Computed values

| Formula | Space group | Case | Theory | Remark | Result | observed |
|---|---|---|---|---|---|---|
| NbN | I41md | (110) surface, 4.1 Å film | PET-OMat-S (machine-learned potential) | - | specific surface energy 2.4 J m-2 | - |
| MgZn2O3 | P31m | - | PBEsol | - | formation energy -1.9 eV per atom | - |
| La3YAl4O12 | Im-3m, #229 | - | HSE06@PBE | - | calculated band gap 5.0 eV | - |
| Pd4Ni2Sn3 | Amm2 | - | optB88-vdW | - | density of states N(E) averaged over approximately E_F ± 0.4 eV 0.381 states/eV per atom | - |
| YIn2AlO6 | R3, #146 | - | SevenNet-0 (machine-learned potential) | - | formation energy -2.4 eV per atom | - |
| Ba2PbTiO6 | Cm, #8 | neutral Ba vacancy (VBa), 30-atom cell | PBE | doubtful | total spin moment m_s of the cell 1.993 μ_B | - |
| zirconium titanate | Pmc21, #26 | neutral Ti vacancy (VTi), 24-atom cell, from the pure elements | MACE-MPA-0 (machine-learned potential) | doubtful | E_form 15.4 eV | - |
| molybdomenite (lead selenite) | - | ultrathin sheet, 2 layers | rVV10 | - | cleavage energy E_cl 1.0 J m-2 | - |
| Ti2Ru3RhAl2 | I-4m2, #119 | neutral Rh vacancy (VRh), 32-atom cell, from the pure elements | PBE | - | E_form 2.8 eV | - |
| WSSe | - | neutral Se vacancy in a sheet, 36-atom cell | r²SCAN+D3(BJ)-ATM | doubtful | conduction band minimum below the vacuum level 4.0 eV | - |
| (110)-oriented zinc-blende aluminum antimonide surface | - | 8.7 Å film | PBEsol+D3 | - | ionization potential 4.9 eV | ionisation energy 5.22 eV (single crystal, (110) face, 2e+17 carriers per cm³, 300 K, p-type, photoemission threshold) |
| YGaSe3 | P3m1, #156 | neutral Se vacancy (VSe) (next to 3 Ga), 35-atom cell | HSE06 | - | calculated max. energy gap near E_F 1.177 eV; calculated energy of the lowest unoccupied state relative to the highest occupied state 1.177 eV | - |
| (11-20)-oriented CsRbSnF6 surface | P3m1, #156 | 12.4 Å film | HSE06 | - | calculated band gap 7.4 eV | - |
| (10-10)-oriented potassium aluminum molybdate surface | P-3m1, #164 | 4.9 Å film | HSE06@PBE | - | ionization potential 7.5 eV | - |
| Mg14AgSb | P-6m2, #187 | neutral Mg vacancy (VMg) (next to 2 Ag and 10 Mg), 32-atom cell | MS2 | - | density of states N(E) averaged over approximately E_F ± 0.4 eV 0.385 states/eV per atom | - |
| LiH | Fm-3m | Mn substituting for Li, 1 in 27 | PBE | - | ΔE_sub 1.7 eV | - |
| (010)-oriented Ga2AsP surface | Cm, #8 | 11.7 Å film | PBE+D3(BJ) | - | calculated band gap 1.3 eV | bulk Ga2AsP (alloy, F-43m): band gap 2.0 eV (300 K) |
| Bi4O4TeSe | Cmmm, #65 | - | r²SCAN+D4 | - | enthalpy of mixing ΔH_mix from the I4/mmm end members Bi2O2Se and Bi2O2Te 8.415 meV per atom | - |
| GaAl3P2Sb2 | R3m | (11-20) surface, 10.4 Å film | PBE | - | conduction band minimum below the vacuum level 4.3 eV | - |
| (10-10)-oriented palladium ditelluride surface | P-3m1, #164 | 7.0 Å film | optB88-vdW | - | density of states N(E) averaged over approximately E_F ± 0.2 eV 0.270 states/eV per atom | - |
| MoSSe | P63mc, #186 | ultrathin sheet, 3 layers | LDA | - | cleavage energy E_cl 0.4 J m-2 | - |
| Na2LiCo3O6 | C2/m | - | PBE | without LO-TO splitting | highest-frequency Γ mode without LO–TO splitting 579 cm-1 | - |
| TiPtSi2 | Pmn21 | (100) surface, 8.1 Å film | optB88-vdW | - | vacuum work function 4.7 eV | - |
| NiO | Fm-3m | (001) surface, 8.4 Å film | vdW-DF-cx | not the ground state; doubtful | degree of spin polarisation around E_F -11.02 % | - |
| (001)-oriented magnesium metasilicate surface | Pnma, #62 | 9.7 Å film | PBE | - | specific surface energy 1.3 J m-2 | - |
| (010)-oriented tantalum pentoxide surface | Cmmm, #65 | 13.0 Å film | PBEsol | - | specific surface energy 0.7 J m-2 | - |
| HfSnGeSi3N8 | Pm, #6 | - | PBEsol | - | conduction-band effective mass 0.37 mₑ | - |
| InGa3S4 | P3m1, #156 | neutral S vacancy (VS) (site 3 of 4), 32-atom cell, from the pure elements | PBE+D4 | doubtful: it includes the strain energy of another functional's geometry | E_form 3.4 eV | - |
| MoNiSi | - | (110) surface slab, about 10 Å thick (on the ordered crystal's own axes), with Cr for the outermost Mo | PBE | - | magnetic moment per atom 0.6 Bohr magnetons per atom | - |
| zirconium diboride | - | (11-20) surface slab, about 9 Å thick | LDA | - | calculated band gap 0.0 eV | - |
| Ti5SnN6 | C2/m | Pb substituting for Ti (site 1 of 3), 1 in 10 | LDA | - | density of states N(E) averaged over approximately E_F ± 0.4 eV 0.394 states/eV per atom | - |
| TiPBr | P3m1, #156 | ultrathin sheet, 3 layers | r²SCAN+D3(BJ)-ATM | - | calculated E_g (direct) 0.458 eV | - |